DFT results

Q: What does PBEsol give for tantalum arsenide [I41md, #109] (ε_biax = +0.5% in the (001) plane)?
A: The lattice strain Δd/d_0 of the (001) planes is -0.599 %.

Q: What does RPBE give for Ru4Ni4Ge3Si5 [Pm, #6]?
A: The DOS near E_F (about ±0.4 eV) is 0.330 states/eV per atom.

Q: What does PBE+D3(BJ) give for hafnium ditelluride [P-3m1, #164] (-1.5% uniaxial deformation along [1-100])?
A: The DOS near E_F (about ±0.2 eV) is 0.305 states/eV per atom, the ⟨v_F⟩ is 5.289 10⁵ m/s, the energy relative to the unstrained structure is 1.480 meV atom⁻¹ and the uniaxial stress (tension positive) is -1.088 GPa.

Q: What does PBEsol give for Ta2TiVC4 [Pmmm, #47] (ε_biax = -0.8% in the (010) plane)?
A: The DOS near E_F (about ±0.2 eV) is 0.370 states/eV per atom, the energy relative to the unstrained structure is 3.601 meV atom⁻¹ and the average in-plane stress (tensile positive) is -6.681 GPa.

Task: estimate the HSE06@PBE result for Mg4SnSiO8 [P3m1, #156] (uniaxially strained by +1.5% along [0001], zero transverse strain).
Answer: calculated minimum direct energy gap 4.614 eV

Task: estimate the PBEsol result for rock salt cesium chloride [Fm-3m, #225] (at 3 GPa).
Answer: volume 35.7 Å³/atom
In the lab, CsCl (Fm-3m) at ambient pressure shows a volume of 43.24 Å³/atom (diffraction).

Q: What does PBEsol0 give for aluminum niobate [P-4m2, #115]?
A: The calculated minimum direct energy gap is 4.338 eV.

Q: What does PBEsol give for BaIn4Sn3 [P4/mmm]?
A: The DOS near E_F (about ±0.2 eV) is 0.564 states/eV per atom.

Task: estimate the r2SCAN+D3(BJ) result for TaNb2VO10 [Pm, #6] (remark: doubtful).
Answer: directional harmonic mean hole mass ⟨1/m_h*⟩⁻¹ 2.113 m0

Task: estimate the r²SCAN result for NaAsNBr [R3m, #160].
Answer: heat of formation -0.24 eV per atom

Task: estimate the r²SCAN result for SrZn2Sb2 [P-3m1, #164].
Answer: volume 27.3 Å³/atom
Measurements on it find a volume of 27.06 Å³/atom (diffraction).

Task: estimate the PBE result for HfPtS2Se2 [P-3m1, #164].
Answer: calculated band gap 0.32 eV

Task: estimate the SevenNet-l3i5 (machine-learned potential) result for Ga2AlP3 [Imm2].
Answer: bulk modulus 78 GPa

Task: estimate the HSE06 result for Sc2Ge2Te5 [P-3m1] (+1.6% biaxial strain in the (10-10) plane, other dimensions held).
Answer: calculated minimum direct energy gap 1.137 eV

Task: estimate the PBE+U result for NiZnSn2O6 [R3].
Answer: maximum site-projected spin moment 1.800 μ_B

Q: What does r²SCAN give for GeNbCSn [Pmm2, #25]?
A: The heat of formation is 0.50 eV per atom.

Task: estimate the PET-OMAD-S (machine-learned potential) result for K2W3O9 [P-3m1, #164].
Answer: bulk modulus 218 GPa

Task: estimate the MACE-MPA-0 (machine-learned potential) result for FeCo2Pt [Pmm2, #25].
Answer: VRH shear modulus G 67.84 GPa, Young's modulus (Voigt–Reuss–Hill average) 182.1 GPa, VRH Poisson's ratio 0.342, aggregate compressional wave velocity V_P 4.833 km s⁻¹, transverse acoustic velocity v_T in polycrystalline form 2.368 km s⁻¹ and Θ_D (elastic) 339.8 K

Q: What does PET-OMat-S (machine-learned potential) give for Pd4In [P-6m2, #187] (remark: without LO-TO splitting)?
A: The ω_max(Γ) is 201 cm⁻¹.

Q: What does GFN1-xTB (tight binding) give for 6H-SiC [P63mc]?
A: The ΔE (vs. R3m phase) is -2.81 meV atom⁻¹.

Q: What does SevenNet-l3i5 (machine-learned potential) give for Ca2SnTeO6 [C2/m, #12] (remark: without LO-TO splitting)?
A: The ω_max(Γ) is 620 cm⁻¹.

Task: estimate the PBE result for CaCu2O2 [I41/amd, #141] (uniaxially strained by +1.6% along [110], zero transverse strain).
Answer: energy relative to the unstrained structure 0.168 meV atom⁻¹

Task: estimate the PBE result for Ti2CO2 [I-4m2, #119] (at 8 GPa).
Answer: volumetric change -17.14 %

Task: estimate the PBE result for HfZrRe2Si2 [Amm2, #38].
Answer: heat of formation -0.78 eV per atom

Q: What does PBEsol give for Rb2ScAgCl6 [P4/mmm] (+3% uniaxial strain along [110])?
A: The unit-cell parameter a is 7.443 angstrom, the unit-cell parameter c is 4.997 angstrom, the ρ is 3.220 g/cm^3, the average distance from each atom to its closest neighbor is 2.691 angstrom, the minimum first-shell coordination distance d_min of Rb is 3.601 angstrom and the largest Rb–ligand distance in the first coordination shell is 3.722 angstrom.

Task: estimate the MACE-MPA-0+D3(BJ) (machine-learned potential) result for Cd2SSe [Cm, #8] ((100)-plane biaxial strain: +1%, cell clamped out of plane).
Answer: energy relative to the unstrained structure 1.762 meV atom⁻¹ and average in-plane stress (tensile positive) 1.021 GPa

Q: What does r²SCAN give for HfZr2Ti3N6 [Cm, #8] (ε_biax = -1.5% in the (001) plane)?
A: The largest N–ligand distance in the first coordination shell is 2.296 angstrom and the lattice strain Δd/d_0 of the (001) planes is 0.895 %.

Task: estimate the PBEsol result for Hf2SnSiO8 [I-4m2].
Answer: conduction-band effective mass 0.53 m0

Q: What does LDA give for BeAl [P-6m2] (at 12 GPa)?
A: The calculated band gap is 0.00 eV.

Task: estimate the HSE06@PBE result for PbSnO2 [P4mm, #99] (+1.5% uniaxial deformation along [110]).
Answer: calculated minimum direct energy gap 2.470 eV

Q: What does PBEsol give for TiPdGe [P-62m, #189] (ε_biax = -3% in the (0001) plane)?
A: The unit-cell parameter a is 6.361 angstrom, the unit-cell parameter c is 3.823 angstrom, the ρ is 8.438 g/cm^3, the average distance from each atom to its closest neighbor is 2.506 angstrom, the minimum first-shell coordination distance d_min of Ti is 2.663 angstrom and the largest Ti–ligand distance in the first coordination shell is 3.009 angstrom.
Measurements on unstrained TiPdGe (P-62m) find a = 6.603, c = 3.7 Å (X-ray diffraction).

Task: estimate the PBE result for a two-dimensional (2D) nanosheet of Bi4Te3Se3 (under an in-plane biaxial strain of +2.25%).
Answer: VBM depth below vacuum 5.73 eV